First-principles data

We ran DFT-PBEsol on CuInSe2 (P3m1) (+1% biaxial strain in the (0001) plane) (remark: without LO-TO splitting) and found that its top optical phonon is 222 cm⁻¹. Measurements on unstrained CuInSe2 (I-42d) find a highest zone-centre phonon of 212 cm⁻¹ (unpolarised far-infrared reflectivity).
We ran DFT-PBEsol on hcp Cu (P63/mmc) ((11-20) in-plane biaxial strain of +3%) (remark: without LO-TO splitting) and found that its top optical phonon is 227 cm⁻¹.
We ran MACE-MPA-0 (machine-learned potential) on YGa2N3 (Immm) (remark: without LO-TO splitting) and found that its top optical phonon is 540 cm⁻¹.
When galena (PbS) is calculated with DFT (r2SCAN) (remark: without LO-TO splitting), the top optical phonon is 47 cm⁻¹. Experimentally, it has a highest zone-centre phonon of 65 cm⁻¹ (at 300 K).
We ran optB88-vdW on 1T-HfSe2 (remark: without LO-TO splitting) and found that its top optical phonon is 213 cm⁻¹.
When tetragonal NaSr2SiI (P4mm) (uniaxial [001] strain of +2%) is calculated with DFT (r2SCAN) (remark: without LO-TO splitting), the top optical phonon is 254 cm⁻¹.
We ran DFT-PBE on orthorhombic TiSiO4 (Cmmm) (+1% (001) biaxial strain, out-of-plane dimension fixed) (remark: without LO-TO splitting) and found that its top optical phonon is 804 cm⁻¹.
When tetragonal BaPd2P2 (P4/mmm) (at p = 2 GPa) is calculated with CHGNet 0.3.0 (machine-learned potential) (remark: without LO-TO splitting), the top optical phonon is 287 cm⁻¹.
We ran PET-OMat-S (machine-learned potential) on tetragonal K2NiO2 (I4/mmm) (-3% (001) biaxial strain, out-of-plane dimension fixed) (remark: without LO-TO splitting) and found that its top optical phonon is 779 cm⁻¹.
When tetragonal TiWCo6 (P4/mmm) is calculated with EAM (force field) (remark: without LO-TO splitting), the top optical phonon is 322 cm⁻¹.
We ran DFT-PBEsol on monoclinic In4Al2P3As3 (Cm) (remark: without LO-TO splitting) and found that its top optical phonon is 388 cm⁻¹.
We ran PET-OMAD-S (machine-learned potential) on VNbN2 (Pmm2) (remark: without LO-TO splitting) and found that its top optical phonon is 613 cm⁻¹.
We ran PET-OMat-S (machine-learned potential) on cassiterite (SnO2) (+3% (001) biaxial strain, out-of-plane dimension fixed) (remark: without LO-TO splitting) and found that its top optical phonon is 636 cm⁻¹. Experimentally, unstrained SnO2 (rutile, P42/mnm) has a highest zone-centre phonon of 777 cm⁻¹ (single crystal, B2g mode).
We ran vdW-DF-cx on 2H delafossite CuInO2 (strained +1.2% in shear between [11-20] and [0001]) (remark: without LO-TO splitting) and found that its top optical phonon is 694 cm⁻¹. When unstrained CuInO2 (3-layer polytype, R-3m) is measured, the highest zone-centre phonon is 678 cm⁻¹ (powder, Raman).
When ScInN2 (P3m1) (+3.6% biaxial strain in the (0001) plane, other dimensions held) is calculated with DFT-PBE (remark: without LO-TO splitting), the top optical phonon is 508 cm⁻¹.
When trigonal Sc2GaN3 (P-3m1) (at p = 3 GPa) is calculated with DFT-PBE (remark: without LO-TO splitting), the top optical phonon is 642 cm⁻¹.